DFT results

1. CaCu₂Al, film with its surfaces parallel to the (112̄0) planes, thickness ≈ 10 Å, Ga substituted for the outermost Al: vdW-DF-cx work function φ 3.53 eV
2. RuRhZnSn (F-43m), (110) surface, 8.7 Å film: HSE06 hybrid DFT work function φ 4.66 eV
3. Ag₃In (Pmmn), (100) surface plane, film 4.7 angstroms in thickness: r2SCAN meta-GGA work function φ 4.16 eV
4. Co₄Pd₂Ni (R3m), (112̄0) surface plane, film 3.9 angstroms in thickness: r2SCAN meta-GGA work function φ 4.41 eV
5. CrMn₂Ni (Fm3̄m), (110) surface plane, film 8.0 angstroms in thickness: DFT (PBEsol) (remark: doubtful) work function φ 4.94 eV
6. HfW₂TiO₈ (Immm), (001) surface plane, film 3.4 angstroms in thickness: r2SCAN meta-GGA work function φ 4.70 eV
7. Mg₄ZnGa, film with its surfaces parallel to the (110) planes, thickness ≈ 12 Å, Al substituted for the outermost Ga: HSE12 work function φ 3.89 eV
8. Nb₄B₂SnS (P6̄m2), (112̄0) surface plane, film 6.6 angstroms in thickness: r2SCAN+SOC work function φ 4.07 eV
9. HfTi₂N₂ (Immm), (010) surface plane, film 8.2 angstroms in thickness: HSE12s+SOC work function φ 3.04 eV
10. ScHf₄Rh₅ (P4/mmm), (110) surface plane, film 9.2 angstroms in thickness: r2SCAN+SOC work function φ 4.07 eV
11. VRu₃ (P6₃/mmc), (101̄0) surface plane, film 4.7 angstroms in thickness: r2SCAN+SOC work function φ 4.78 eV
12. LaPt (Fm-3m), (110) surface, 12.6 Å film: r2SCAN+SOC work function φ 3.17 eV
13. Ir₂RhAl₈ (Immm), (001) surface plane, film 11.4 angstroms in thickness: DFT-LDA work function φ 4.58 eV
14. HfTiVSe₆, neutral vacant Se site (Va_Se) (next to 2 Hf and 1 Ti) in a sheet, cell size N_atoms = 27: DFT (PBEsol) (remark: doubtful) work function φ 5.13 eV
15. HfTi4MoN6 (C2/m), (110) surface, 8.6 Å film: SOGGA work function φ 3.08 eV
16. W₇Cr₆ (R3̄m), (101̄1) surface plane, film 8.2 angstroms in thickness: HSE06 hybrid DFT work function φ 4.50 eV
17. TaSe₂ (P6̄m2), 2D sheet, 2-layer-thick film: r2SCAN+rVV10 work function φ 5.61 eV; vs expt.: TaSe2 (P63/mmc): work function = 5.5 eV (film, 4 layers, in-situ ultraviolet photoemission)
18. Ti₂Co, film with its surfaces parallel to the (001) planes, approx. thickness: 10 Å, orientation: {100} (parent cubic basis), substitution: Nb for outermost Ti: WC (remark: doubtful) work function φ 4.76 eV
19. Sc₂HfIr₃ (P4/mmm), (110) surface plane, film 6.6 angstroms in thickness: r2SCAN meta-GGA work function φ 4.31 eV
20. Ta3Al (Cmcm), (001) surface, 4.7 Å film: v2-sregTM work function φ 4.82 eV
21. Ag2Zn3Ga2 (C2/m), (100) surface, 13.0 Å film: HSE06 hybrid DFT work function φ 4.23 eV
22. Cr₂CoC (Pnma), (100) surface plane, film 7.7 angstroms in thickness: r2SCAN meta-GGA (remark: doubtful) work function φ 4.75 eV
23. SrAu₂ZnSn (I4̄m2), (100) surface plane, film 4.4 angstroms in thickness: HSE06 hybrid DFT work function φ 3.60 eV
24. Cr₂Pt₆B (Fm3̄m), (111) surface plane, film 4.6 angstroms in thickness: DFT (PBEsol) work function φ 5.50 eV